Computed values

PbCd4SSe4 (R3m) was studied in DFT-PBEsol, where its electronic density of states near the Fermi level (within about 0.2 eV) equals 0.088 states/eV per atom.

Within DFT-HSE06, TlCuTiTe3 (P21/m, No. 11) is found to have a unit-cell edge length a of 8.594 Å, a cell parameter along the b axis of 3.996 Å, a length of lattice vector c of 10.53 Å, a crystallographic density D_x of 6.976 g/cc, a mean nearest-neighbour distance of 2.785 Å and a conventional unit-cell parameter β of 113.1 deg. In experiments on it, a = 8.409, b = 3.956, c = 10.261 Å (single crystal, 115 K, single-crystal X-ray diffraction, on the paper's own axes).

Within rSCAN, Au5AgSb (P4/mmm, No. 123) (-4.5% biaxial strain in the (100) plane) is found to have a calculated energy gap of 0.0 eV.

Within MEAM (force field), Co7Pd (P-6m2, No. 187) (+0.5% biaxial strain in the (10-10) plane) is found to have a total energy per atom referenced to zero strain of 0.757 meV/atom and a direction-averaged in-plane stress σ_ip (positive for tension) of 2.039 GPa.

Within DFT-PBEsol, PbZn3Te4 (R3m, No. 160) is found to have a ΔE_f of -0.3 eV atom⁻¹.

Within optB88-vdW, C6H8Cl6Cu2N4 (P-1, No. 2) (-2.4% biaxial strain in the (001) plane) (remark: not the ground state) is found to have a largest on-site spin moment of 0.493 μ_B.

CsNa2As (Fm-3m, No. 225) was studied in OFR2, where its average electron effective mass equals 0.12 m_0.

Within DFT-PBEsol, CoFe2 (Cmcm, No. 63) (remark: doubtful) is found to have an electronic density of states near the Fermi level (within about 0.2 eV) of 1.252 states/eV per atom, a spin polarisation near the Fermi level of -2.90 %, a polycrystalline shear modulus in the Voigt-Reuss-Hill approximation of 156.3 GPa, an E_Hill of 396.5 GPa, a largest on-site spin moment of 1.638 μ_B and a Voigt-Reuss-Hill Poisson ratio ν_VRH of 0.268.

Within DFT (LDA), rutile NiF2 (P42/mnm) is found to have a volume per atom of 10 Å^3/atom. Measurements on it find a volume of 11.12 Å³/atom (diffraction).

Within SevenNet-l3i5+D3(BJ) (machine-learned potential), Cu2NbVO6 (R3, No. 146) (-4.5% uniaxial strain along [0001], other dimensions held) is found to have a total energy per atom referenced to zero strain of 13.45 meV/atom and a uniaxial stress (tension positive) of -9.352 GPa.

Within HSE06+D3, C3S8 (P-1, No. 2) is found to have a calculated minimum direct band gap of 2.775 eV and a hole effective mass (harmonic mean over directions) of 1.860 m_0.

IrCoPbO6 (P312, No. 149) was studied in DFT-PBEsol, where its volume per atom equals 12 Å^3/atom.